First-principles data

Calculations on orthorhombic B1 Fe1 Mn1 (space group Ima2, no. 46) with r²SCAN yield a heat of formation of -0.23 eV/atom.
With r²SCAN, we obtain for Sr2LaAl2NbO9 (space group P-3m1) a density ρ of 5.82 g cm⁻³, a decomposition energy ΔE_d (compound minus competing phases) of 22 meV per atom and an E_coh per atom of 6.49 eV/atom.
Calculations on cubic Cl6 H8 N2 Tc1 (space group Fm3̄m, no. 225) with r2SCAN+rVV10 yield a heat of formation of -0.85 eV/atom.
Calculations on hexagonal As1 K3 (space group P6₃/mmc, no. 194) with r²SCAN yield a heat of formation of -0.46 eV/atom. Measurements on it find a formation enthalpy of -190 kJ/mol (298 K, thermochemical tables).
Calculations on Ca2EuP2 (space group P-3m1) with r²SCAN yield a density ρ of 3.53 g cm⁻³, a decomposition energy ΔE_d (compound minus competing phases) of 6 meV per atom and an E_coh per atom of 3.96 eV/atom.
With r²SCAN, we obtain for chalcopyrite ZnGeP₂ a density ρ of 4.17 g cm⁻³, a decomposition energy ΔE_d (compound minus competing phases) of -40 meV per atom and an E_coh per atom of 3.32 eV/atom. In experiments on ZnGeP2 (I-42d), the density is 4.17 g/cm³ (chalcopyrite).
With GGA-PBE, we obtain for tetragonal Cs2 Ni1 O2 (space group I4/mmm, no. 139) a density ρ of 4.31 g cm⁻³, a decomposition energy ΔE_d (compound minus competing phases) of -64 meV per atom and an E_coh per atom of 3.62 eV/atom.
Calculations on rhombohedral Bi1 Lu1 O4 (space group R3̄m, no. 166) with GGA-PBE yield a K_0 of 156 GPa.
With DD-RSH-CAM with spin-orbit coupling, we obtain for cubic Ba2 Ga1 Nb1 O6 (space group Fm3̄m, no. 225) a theoretical VBM–CBM gap of 5.87 eV.
Calculations on rhombohedral Cd1 Cs4 P2 (space group R3̄m, no. 166) with HSE yield a theoretical VBM–CBM gap of 1.31 eV.
Calculations on MgFe3O2(PO4)2 (space group P21/c) with r2SCAN+U yield a largest atomic magnetic moment of 3.94 Bohr magnetons and an energetic preference for ferromagnetism over the lowest-lying alternative ordering of -63 meV per magnetic atom.
With r²SCAN, we obtain for orthorhombic B2 O3 (space group Cmcm, no. 63) a density ρ of 2.32 g cm⁻³, a decomposition energy ΔE_d (compound minus competing phases) of 35 meV per atom and an E_coh per atom of 6.69 eV/atom. Experimentally, B2 O3 (amorphous) has a density of 1812 kg/m³ (298 K). Experimentally, B2 O3 (phase not stated) has a cohesive energy of 6.467 eV per atom (heats of formation).
Calculations on monoclinic Fe1 Mn1 O5 V1 (space group C2/c, no. 15) with r2SCAN+U yield a maximal altermagnetic spin-splitting energy of 0.49 eV, an average altermagnetic spin splitting of 0.112 eV and an E(lowest non-altermagnetic order) − E(lowest altermagnetic order) of 13.1 meV per magnetic atom.
With HSEsol, we obtain for cubic Cl6 Na1 Sb1 Tl2 (space group Fm3̄m, no. 225) a net magnetic moment μ of 0.00 μB per atom.
With r2SCAN+rVV10, we obtain for monoclinic Cs2 I4 Mg1 (space group P2₁/m, no. 11) a net magnetic moment μ of 0.00 μB per atom.
With r²SCAN, we obtain for PbNb2O6 (space group Amm2) a mean atomic volume of 14.1 A^3/atom. In experiments on PbNb2O6 (R3m), the volume is 13.62 Å³/atom (diffraction).
Calculations on cubic K1 Mo1 O3 (space group Pm3̄m, no. 221) with GGA-PBE yield a density ρ of 4.94 g cm⁻³, a decomposition energy ΔE_d (compound minus competing phases) of 46 meV per atom, an E_coh per atom of 5.34 eV/atom and an electronic DOS g(E_F) of 0.23 per eV per atom.
With GGA-PBE, we obtain for Ca2CoNi2Al (space group Cmcm) a net magnetic moment μ of 0.00 μB per atom.
With GGA-PBEsol, we obtain for rhombohedral O4 Sc1 U1 (space group R3̄m, no. 166) (remark: the magnetic order is undecided) a largest atomic magnetic moment of 0.82 Bohr magnetons, a J_s of 0.00 T, a Fermi-level spin polarization magnitude of 0.0 % and an energetic preference for ferromagnetism over the lowest-lying alternative ordering of 0.0 meV per magnetic atom.
Calculations on orthorhombic Au1 Hg1 I1 S1 (space group Pbcm, no. 57) with r2SCAN+rVV10 yield a net magnetic moment μ of 0.00 μB per atom.
Calculations on trigonal In1 O8 Rb3 V2 (space group P3̄m1, no. 164) with r²SCAN yield a mean atomic volume of 16.7 A^3/atom.
Calculations on triclinic F6 K1 Li2 Mn1 (space group P1̄, no. 2) (element: Mn) with PBEsol+U+V (U and V by linear response) yield a PBEsol+U+V max. site moment of 4.18 Bohr magnetons.
Calculations on Cs7Cr2F11 (space group I4/mmm) with r2SCAN+U yield a largest atomic magnetic moment of 3.13 Bohr magnetons, a J_s of 0.00 T and an energetic preference for ferromagnetism over the lowest-lying alternative ordering of -5.4 meV per magnetic atom.
Calculations on Cu2NiF6 (space group P21/c) with r2SCAN+U yield a mean atomic volume of 11.2 A^3/atom.
Calculations on BaHCl (space group P4/nmm) with GGA-PBE yield a net magnetic moment μ of 0.00 μB per atom.
Calculations on cubic P6 Rh7 Sc4 (space group Im3̄m, no. 229) with GGA-PBE yield a net magnetic moment μ of 0.00 μB per atom.
Calculations on tetragonal Al1 Na1 S2 (space group I4̄2d, no. 122) with HSE yield a heat of formation of -1.36 eV/atom.
With GGA-PBE, we obtain for monoclinic Br2 Nb1 S2 (space group C2/m, no. 12) a mean atomic volume of 29.8 A^3/atom.
Calculations on tetragonal Fe1 Se1 (space group P4/nmm, no. 129) with r²SCAN yield a density ρ of 5.02 g cm⁻³ and an E_coh per atom of 4.01 eV/atom. Experimentally, it has a density of 6.7 g/cm³ (300 K) and a cohesive energy of 707 kJ/mol (heats of formation).
With r2SCAN+rVV10, we obtain for Tl4Pb3Te2Se3 (space group R-3m) a K_0 of 29 GPa.
With r²SCAN, we obtain for CoTeSe (space group P21/c) a largest atomic magnetic moment of 1.16 Bohr magnetons, a J_s of 0.20 T, a Fermi-level spin polarization magnitude of 100 % and an energetic preference for ferromagnetism over the lowest-lying alternative ordering of 55 meV per magnetic atom.
Calculations on α-NaFeO₂ (space group R3̄m, no. 166) with PBE0 yield an electronic band gap at the PBE0 level of 3.66 eV.